formula & space group & case & theory & result & experiment \\
\hline
Hg$_5$S$_3$Te$_2$ & #119 & - & DFT-PBEsol & shear modulus (Hill average) 14.14 GPa; Young's modulus (Hill average) 38.87 GPa; elastic constant C11 79.10 GPa; elastic constant C12 32.91 GPa; elastic constant C13 45.75 GPa; elastic constant C33 58.76 GPa & - \\
BiSb3O6 & Pc & - & DFT (LDA) & mean electron mass 0.55 m_e & - \\
WMn$_2$Pt & #123 & uniaxial strain ε = +0.8% along [110] & PBEsol+SOC & theoretical band gap 0.00 eV & - \\
zinc-blende boron phosphide & #216 & uniaxial strain ε = +1% along [110] & CHGNet 0.3.0 (machine-learned potential) & volume 11.7 Å³/atom & unstrained BP (F-43m): volume 11.77 Å³/atom (diffraction) \\
RbN$_3$ (rubidium azide) & #166 & - & DFT-PBEsol & mean electron mass 0.97 m_e & - \\
SnPtSe4 & Imma & - & DFT-r2SCAN & transverse speed of sound in a polycrystal 1.950 km/s; elastic Debye temperature 218.5 K & - \\
TiSi2C3 & P3m1 & - & PET-OMat-S (machine-learned potential) & volume 11.4 Å³/atom & - \\
PdSb2 & Fm-3m & - & PBEsol+DMFT & largest lasting moment of a d shell in the paramagnet 0.000 μB; largest instantaneous moment of a d shell 0.731 μB; mass enhancement of the quasiparticles 1.009 & - \\
Mg2CdZn2Te5 & I-4m2 & - & DFT-PBEsol & bulk modulus 42 GPa & - \\
W$_2$OF$_8$ & #12 & +3.6% (001) biaxial strain & r²SCAN+rVV10 & energy relative to the unstrained cell 2.284 meV/atom; mean in-plane stress, positive in tension 0.620 GPa & - \\
Au$_3$Zn & #123 & - & DFT-PBEsol & resistivity times mean free path, ρλ (mean over directions) 8.680 10⁻¹⁶ Ω m²; resistivity times mean free path, ρλ (in the basal plane) 8.479 10⁻¹⁶ Ω m²; resistivity times mean free path, ρλ (along c) 9.112 10⁻¹⁶ Ω m²; Poisson's ratio (Hill average) 0.433; longitudinal speed of sound in a polycrystal 3.352 km/s; transverse speed of sound in a polycrystal 1.155 km/s & - \\
SnGeSi$_4$ & #156 & uniaxial strain ε = +0.8% along [0001] & DFT-PBEsol & lowest optical phonon at the zone centre (negative if imaginary) 39.00 cm⁻¹ & - \\
NbVP & #189 & - & HISS & theoretical band gap 0.00 eV & - \\
KAlS$_2$ & #115 & - & WC & theoretical smallest direct gap 2.220 eV & - \\
SrAg$_2$SiS$_4$ & #23 & lattice parameters set to BaAg$_2$SiS$_4$ values & DFT-HSE06 & theoretical smallest direct gap 2.260 eV & - \\
La$_2$AuAl$_7$ & #99 & - & DFT-HSE06 & bulk modulus 82 GPa & - \\